First-principles data

## Pd5Sn in Cmmm
HISS results
near-Fermi-level density of states (DOS, window half-width ≈ 0.4 eV): 0.354 states/eV per atom

## Ta3B2As in P63/mmc, neutral B-on-As antisite, 36-atom cell, from the pure elements
MACE-MPA-0 (machine-learned potential) results
defect formation energy: 1.09 eV

## ordered W0.4Mo0.6S2 in Cm, No. 8, 2D sheet, 1L nanosheet
HISS+SOC results
theoretical bandgap energy: 2.11 eV
measured: W0.4Mo0.6S2 (alloy, P63/mmc): optical gap = 1.83 eV (film, 5.2 nm, A exciton peak in optical transmission)

## (11-20) ULa2O6 surface in P-3m1, No. 164, d_slab = 5.9 Å
r²SCAN results
theoretical smallest valence-to-conduction band gap at the same k-point: 1.882 eV

## (001) Ca3RhCu surface in Pmmn, No. 59, d_slab = 19.4 Å
r²SCAN+SOC results
surface energy per unit area: 0.66 J m⁻²

## Hf2Mn3Ga in R-3m, No. 166, Zr(Hf), substitution level 1/8
DFT-LDA results
near-Fermi-level density of states (DOS, window half-width ≈ 0.4 eV): 1.192 states/eV per atom

## Nb3ReSe8, Ta(Nb) (site 3 of 3) in a sheet, substitution level 1/9
GGA-PBEsol results
near-Fermi-level density of states (DOS, window half-width ≈ 0.4 eV): 0.429 states/eV per atom
net magnetic moment of the simulation cell (spin only): 0.000 μB
max. atomic spin moment ms: 0.000 μB

## SrCa5Ag6 in P2/m, No. 10, neutral Vac(Ag) (next to 6 Ag, 6 Ca and 2 Sr), 24 atoms per supercell
r²SCAN results
avg. 1NN radial relaxation around the defect (+ outward, − inward): 0.012 Å
largest host-atom relaxation distance: 0.093 Å

## InGa2As3 in Pmm2, No. 25, neutral Vac(Ga) (site 2 of 3), 24 atoms per supercell
HSE results
theoretical largest energy gap near the Fermi level: 0.250 eV
theoretical energy gap between occupied and unoccupied states: 0.000 eV

## Fe3Co4Ge in P4/mmm
r²SCAN results
length of lattice vector a: 4.029 Å
cell length c: 5.699 Å

## La3Y2Sn3 in P63/mcm, No. 193, neutral Vac(La), 32-atom supercell, referenced to the pure elements
HSE results
remark: doubtful: it includes the strain energy of another functional's geometry
defect formation energy: 3.06 eV

## Ti2AgAl3 in P3m1, No. 156, neutral Ti(Ag), 24 atoms per supercell
LAK results
near-Fermi-level density of states (DOS, window half-width ≈ 0.4 eV): 0.655 states/eV per atom

## ScPdAg in Cmcm, No. 63, neutral Ag(Pd), 36 atoms per supercell
r²SCAN results
near-Fermi-level density of states (DOS, window half-width ≈ 0.4 eV): 0.463 states/eV per atom

## (110) CaCuAs surface in I41md, No. 109, d_slab = 7.2 Å
GGA-PBEsol results
theoretical smallest valence-to-conduction band gap at the same k-point: 0.431 eV

## (100) Pd6CuZn2 surface in Fmmm, No. 69, d_slab = 4.0 Å
GGA-PBEsol results
near-Fermi-level density of states (DOS, window half-width ≈ 0.2 eV): 0.887 states/eV per atom

## ZrSnTe4 in Imma, (110) surface, 14.0 Å film
r²SCAN+SOC results
remark: doubtful: it includes the strain energy of another functional's geometry
surface energy per unit area: 0.21 J m⁻²

## Li4SrAs2 in R-3m, No. 166
GGA-PBEsol results
c13: 10.74 GPa
c33: 85.71 GPa
c44: 26.68 GPa
polycrystalline Poisson's ratio ν (Hill average): 0.165
speed of sound (longitudinal, polycrystalline): 5.018 km/s
shear sound speed (polycrystalline): 3.177 km/s

## Sc5TiIn6 in Immm, (001) surface, 19.9 Å film
HISS results
theoretical bandgap energy: 0.00 eV

## CoCuSn2 in P-6m2, (11-20) surface, 10.0 Å film
HSE12s results
remark: doubtful
WF: 4.40 eV

## Sr2PdAu5Ga2 in P4mm
r²SCAN results
density: 10.65 g cm⁻³
average distance from each atom to its closest neighbor: 2.674 Å
length of lattice vector a: 6.422 Å
cell length c: 5.317 Å
mean Au NN distance: 2.554 Å
mean Pd NN distance: 2.397 Å

## EuZnSbF, slab model of the (100) surface, ≈8 Å thick, Sb → As substitution at the outermost Sb sites
r²SCAN results
max. atomic spin moment ms: 6.589 μB

## CuInS2 (copper indium disulfide) in Pna21, No. 33
GGA-PBEsol results
cell volume per atom: 20.7 Å³ per atom
measured: CuInS2 (I-42d): volume = 21.22 Å³/atom (diffraction)

## BeTlSbCl6 in P3, No. 143, 2D sheet, 1L nanosheet
rVV10 results
directional harmonic mean hole mass ⟨1/mh*⟩⁻¹: 2.375 m0

## Ba2SrReO6 in C2/m
HSE results
near-Fermi-level density of states (DOS, window half-width ≈ 0.4 eV): 0.429 states/eV per atom